Computed values

Calculations on AuSbSn (space group P4/nmm) with DFT-PBEsol yield an atomic volume of 23.9 Å^3/atom.

Calculations on tetragonal Rb₂CaMgSb₂ (space group P4̄m2) with PET-OMAD-S (machine-learned potential) yield an atomic volume of 36.1 Å^3/atom.

With DFT-PBEsol, we obtain for hexagonal Zn₄S₃O (space group P6₃mc) an atomic volume of 17.1 Å^3/atom.

Calculations on tetragonal PdIn₂ (space group P4/mmm) with DFT-r2SCAN yield an atomic volume of 21.3 Å^3/atom.

With rMS-RPBEl, we obtain for rhombohedral gallium sesquioxide (space group R3̄) (at p = 9 GPa) an atomic volume of 9.9 Å^3/atom. As measured, Ga2O3 (C2/m) at ambient pressure has a volume of 10.44 Å³/atom (273 K, diffraction).

Calculations on rhombohedral divanadium trisulfide (space group R3̄c) (at p = 4 GPa) with DFT-HSE06 yield an atomic volume of 14.6 Å^3/atom.

Calculations on InCdAs2 (space group P2/m) with PET-OMat-S (machine-learned potential) yield an atomic volume of 25.5 Å^3/atom.

With PET-OMAD-S (machine-learned potential), we obtain for orthorhombic Ga₂Al₃P₄As (space group Imm2) an atomic volume of 20.8 Å^3/atom.